Computed values

When rhombohedral MoTi (space group R-3m) is calculated with DFT (r2SCAN), the mean atomic volume is 16 Å3/atom.

When rock-salt SiC (space group Fm-3m) is calculated with DFT (LDA), the bulk modulus K is 271 GPa. In the lab, SiC (β (cubic), F-43m) shows a bulk modulus of 224 GPa.

We ran DFT (r2SCAN) on carrollite (copper cobalt sulfide) and found that its mean atomic volume is 15 Å3/atom. When it is measured, the volume is 15.14 Å³/atom (diffraction).

We ran RPBE on alpha-GeTe (space group R3m) and found that its mean atomic volume is 29 Å3/atom. In the lab, GeTe (Fm-3m) shows a volume of 27.27 Å³/atom (diffraction).

We ran DFT (PBE) on rhombohedral AlSc<sub>4</sub>N<sub>5</sub> (space group R-3m) (+2.4% biaxial strain parallel to (0001)) (remark: doubtful: the gap is so narrow that the bands may be crossed or inverted) and found that its calculated lowest direct bandgap is 1.308 eV.

When LuAl3O6 (space group R3) is calculated with DFT (PBE), the mean atomic volume is 10 Å3/atom.

We ran rigid-ion Morse (force field) on orthorhombic SnSi<sub>3</sub>O<sub>8</sub> (space group Pmmm) and found that its mean atomic volume is 9 Å3/atom.

We ran DFT (PBE) on orthorhombic In<sub>2</sub>ZnS<sub>2</sub>Se<sub>2</sub> (space group Cmm2) and found that its lowest zone-center optical phonon frequency (negative if imaginary) is 60.51 cm⁻¹.

When brannerite-type ZnV2O6 (space group C2/m) (-3.6% uniaxial strain along [010]) is calculated with DFT (r2SCAN), the reciprocal of the direction-averaged inverse hole effective mass is 1.454 m₀.

When Ruddlesden-Popper barium orthoplumbate (space group I4/mmm) is calculated with WC, the calculated lowest direct bandgap is 1.792 eV.

When hexagonal SnIn<sub>2</sub>Ti<sub>12</sub>Si (space group P-6m2) is calculated with MACE-MPA-0 (machine-learned potential), the mean atomic volume is 17 Å3/atom.

We ran PET-MAD-S 1.6 (machine-learned potential) on D023 ZrAl3 (space group I4/mmm) (+3% biaxial strain in the (001) plane) and found that its energy difference ΔE with respect to the unstrained lattice is 20.14 meV atom⁻¹ and its mean in-plane stress (negative in compression) is 6.091 GPa.

When orthorhombic CoPtGeSi (space group Pmc2<sub>1</sub>) is calculated with DFT (PBEsol), the calculated energy gap is 0.0 eV.

When rhombohedral CrNaK<sub>3</sub>Cl<sub>6</sub> (space group R-3m) is calculated with DFT (PBEsol), the N(E) within ~0.4 eV of E<sub>F</sub> is 0.236 states/eV per atom, the DOS spin polarization near E<sub>F</sub> is 100 % and the maximum site-projected spin moment is 3.588 Bohr magnetons.

We ran HSE06+D3(BJ) on monoclinic Al<sub>3</sub>B<sub>5</sub>N<sub>8</sub> (space group Pm) and found that its calculated energy gap is 2.7 eV.

When monoclinic lanthanum niobate (space group P2<sub>1</sub>) is calculated with DFT (PBE), the calculated energy gap is 3.3 eV. In experiments on LaNbO4 (monoclinic fergusonite, C2/c), the band gap is 4.35 eV (powder, UV-vis diffuse reflectance).

We ran rev-vdW-DF2 on rhombohedral GeSnBr<sub>2</sub>I<sub>2</sub> (space group R3m) (-1.2% [1-100] uniaxial strain) and found that its calculated energy gap is 1.7 eV.

We ran GLLB-SC on TiSn3S7Te (space group R3m) and found that its electron band mass is 0.67 m₀.

We ran WC on a sheet of NbHfS<sub>4</sub> (at the lattice parameters of HfNbSe<sub>4</sub>) and found that its N(E) within ~0.2 eV of E<sub>F</sub> is 0.488 states/eV per atom.

We ran DFT (PBE) on hexagonal Ga<sub>2</sub>MnSiO<sub>6</sub> (space group P-6m2) (at the lattice parameters of MnGa<sub>2</sub>GeO<sub>6</sub>) and found that its N(E) within ~0.2 eV of E<sub>F</sub> is 0.090 states/eV per atom, its DOS spin polarization near E<sub>F</sub> is 19.69 % and its maximum site-projected spin moment is 4.446 Bohr magnetons.

We ran DFT (PBE) on HfTi3S8 (space group P-4m2) (on the lattice of HfZr3S8) (remark: doubtful: the gap is so narrow that the bands may be inverted) and found that its reciprocal of the direction-averaged inverse hole effective mass is 0.257 m₀.

When hcp yttrium (space group P6<sub>3</sub>/mmc) is calculated with PBE+SOC, the calculated energy gap is 0.0 eV. Experiment gives Y (P63/mmc) a band gap of 0 eV (α, a metal, no gap).

We ran PBE+D3(BJ) on rhombohedral InLiPI (space group R3m) and found that its electron band mass is 0.40 m₀.

When orthorhombic In<sub>2</sub>B<sub>2</sub>N<sub>3</sub>Sb (space group Amm2) is calculated with DFT (PBE), the mean nearest-neighbour (NN) spacing is 1.752 angstrom, the lattice parameter along the a axis is 2.882 angstrom and the average of the 2 shortest interatomic distances from the In site is 2.120 angstrom.